DFT results

C<sub>6</sub>H<sub>4</sub>INO in P2<sub>1</sub>, monoclinic by r2SCAN+D3(BJ) => theoretical density 2.335 g/cm3, avg. NN distance r<sub>NN</sub> 1.229 Å, unit-cell edge length a 7.802 Å, lattice parameter b 4.041 Å, cell length c 11.19 Å, conventional unit cell angle β 110.1 deg
lithium carbodiimide in I4/mmm, tetragonal, ε<sub>biax</sub> = -0.5% in the (001) plane by HSE06@PBE => calculated energy gap 4.85 eV
ordered In<sub>0.5</sub>Al<sub>0.5</sub>S in I-42d, tetragonal by PET-OMAD-S (machine-learned potential) (remark: doubtful: it includes the strain energy of another functional's geometry) => relative energy vs. the I4/mcm polymorph 112.7 meV per atom
ordered Sc<sub>3</sub>Mg<sub>0.5</sub>Zn<sub>0.5</sub>N in R32, rhombohedral by HSE (remark: doubtful: the average over energy may be far from the value at the Fermi level itself, and can even change the other way) => near-Fermi-level density of states (DOS, window half-width ≈ 0.2 eV) 0.212 states/eV per atom
Sc<sub>2</sub>MnGa intermetallic in P4/mmm, tetragonal by GGA-PBEsol => softest optical mode frequency at q = 0 (negative if unstable) 137.2 cm^-1
HfZr4CN4 in R3m, +0.5% uniaxial strain along [1-100] by GGA-PBEsol => cell volume per atom 11.9 A^3/atom
palladium gallium fluoride (PdGaF<sub>6</sub>) in C2/m, monoclinic by GGA-PBEsol (remark: doubtful: it includes the strain energy of another functional's geometry) => ΔH<sub>f</sub> -1.81 eV per atom
LiAgAlInS<sub>4</sub> in I-4, tetragonal by HSE => incompressibility 51 GPa
C18H4Cl4N4S4 in P-1 by HSE06+D3 => cell volume per atom 14.3 A^3/atom [experiment: volume 13.47 Å³/atom (93 K, diffraction)]
hafnium zirconium sulfide (HfZrS<sub>3</sub>) in C2/m, monoclinic, uniaxial strain ε = +2.4% along [100] by GGA-PBEsol => cell volume per atom 19.6 A^3/atom
WCrPd4 in P4/mmm by AM05 (remark: not the ground state; doubtful) => near-Fermi-level density of states (DOS, window half-width ≈ 0.2 eV) 0.952 states/eV per atom
half-Heusler TiNiGe in F-43m, +2.4% uniaxial strain along [111], other dimensions held by r²SCAN => reciprocal of the direction-averaged inverse hole effective mass 0.792 m₀, total energy per atom referenced to zero strain 7.559 meV per atom, uniaxial normal stress (compression negative) 6.665 GPa